We ran OFR2 on Sc2PBi (space group P63/mmc) and found that its atomic volume is 22.1 Å³ per atom. We ran DFT-LDA on TaPdGe (space group P-62m) and found that its atomic volume is 15.3 Å³ per atom. We ran PET-MAD-S 1.6 (machine-learned potential) on Ag2HgSnSe4 (space group I-42m) and found that its bulk elastic modulus is 47 GPa. We ran SevenNet-l3i5 (machine-learned potential) on wurtzite cadmium telluride (space group P63mc) ((11-20) in-plane biaxial strain of +3%) and found that its E(ε) − E(0) is 10.35 meV per atom and its average in-plane normal stress (+ tensile, − compressive) is 1.512 GPa. When InGa3P2Sb2 (space group Pm) (under uniaxial strain of -1.5% in the [100] direction) is calculated with HSE06 hybrid DFT, the lowest zone-center optical phonon frequency (negative if imaginary) is 22.75 cm⁻¹. We ran r2SCAN+D4 on LaLuCu2O2Se2 (space group P4mm) and found that its lowest zone-center optical phonon frequency (negative if imaginary) is 51.42 cm⁻¹, its one-third of the trace of the high-frequency dielectric tensor is 7.319 and its n_avg (long-wavelength limit, mean over directions) is 2.705. We ran MACE-MPA-0 (machine-learned potential) on TaMoCN (space group Pmn21) and found that its atomic volume is 10.7 Å³ per atom. We ran optB88-vdW on Co4AlIn2Ge (space group Pmmm) and found that its net magnetization is 0.24 μB/atom. When Al2BP3 (space group P3m1) (at 6 GPa) is calculated with DFT (PBEsol), the lowest zone-center optical phonon frequency (negative if imaginary) is 75.19 cm⁻¹, the direction-averaged lattice contribution to the thermal conductivity at 300 K is 35.25 W/(m·K), the κL perpendicular to c at 300 K is 38.88 W/(m·K), the κL along the c axis at 300 K is 27.98 W/(m·K) and the isotopically pure lattice thermal conductivity κ_pure at 300 K, averaged over x, y and z is 35.48 W/(m·K). When K4GaBr5 (space group I4) is calculated with DFT (PBEsol), the c13 is 5.02 GPa, the c33 is 34.01 GPa, the c44 is 4.49 GPa, the Hill-averaged Poisson ratio is 0.287, the longitudinal acoustic velocity (polycrystalline average) is 2.919 km s⁻¹ and the transverse acoustic velocity vT in polycrystalline form is 1.594 km s⁻¹. When LaRhF6 (space group R-3) is calculated with SevenNet-0 (machine-learned potential) (remark: without LO-TO splitting), the top zone-centre optical mode is 514 cm⁻¹. When Zr3Pd (space group Pm-3n) is calculated with DFT (PBEsol) (remark: doubtful), the intrinsic resistivity at 300 K is 73.0 micro-ohm cm. We ran DFT (PBEsol) on Sr2AuO2F (space group R-3m) and found that its Hill shear modulus is 11.58 GPa, its VRH-averaged elastic modulus E is 32.53 GPa, its c11 is 85.95 GPa, its c12 is 67.45 GPa and its c13 is 43.66 GPa. We ran r2SCAN+rVV10 on SiSSe (space group Ima2) and found that its relative energy E_rel (reference: C2/m structure) is 3.35 meV per atom. When Hf2RuPd (space group Fm-3m) is calculated with DFT (PBEsol), the near-Fermi-level density of states (DOS, window half-width ≈ 0.2 eV) is 0.733 states/eV per atom, the average electron speed at the Fermi level is 4.839 10⁵ m/s, the Hill shear modulus is 39.20 GPa, the VRH-averaged elastic modulus E is 110.0 GPa, the c11 is 210.1 GPa and the c12 is 176.1 GPa. When Sn2SSeTe2 (space group P3m1) ((0001) in-plane biaxial strain of +1%) is calculated with LDA (VWN), the near-Fermi-level density of states (DOS, window half-width ≈ 0.2 eV) is 0.337 states/eV per atom. We ran DFT (PBEsol) on TlAlPAs (space group R3m) (remark: without LO-TO splitting) and found that its top zone-centre optical mode is 423 cm⁻¹. We ran DFT (PBEsol) on SrPdSi3 (space group I4mm) and found that its formation energy per atom is -0.61 eV/atom. We ran DFT (PBEsol) on YFe2SiGe (space group I4mm) and found that its near-Fermi-level density of states (DOS, window half-width ≈ 0.4 eV) is 0.974 states/eV per atom, its largest normal-mode wavenumber at the simulation cell's Brillouin-zone center is 432.4 cm⁻¹ and its formation energy referenced to the I4/mmm phases of YFe2Ge2 and YFe2Si2 is -2.509 meV per atom. Experiment gives CuAl (C2/m) a volume of 14.03 Å³/atom (diffraction). When CuAl (space group Pmma) is calculated with r2SCAN meta-GGA, the atomic volume is 13.0 Å³ per atom. We ran r2SCAN meta-GGA on chalcopyrite CdGeP2 (space group I-42d) (-2% biaxial strain in the (110) plane) and found that its lowest zone-center optical phonon frequency (negative if imaginary) is 62.10 cm⁻¹. When ordered Ba0.25Ca0.75Se (space group P4/mmm) (at a pressure of 4 GPa) is calculated with r2SCAN meta-GGA, the static dielectric constant κ is 12.4. When silver cadmium iodide (space group I-42m) ((100) in-plane biaxial strain of +2.4%) is calculated with HISS, the atomic volume is 40.0 Å³ per atom. When ZrPtS2Se2 (space group Pm) is calculated with r2SCAN+rVV10, the computed band gap is 0.77 eV.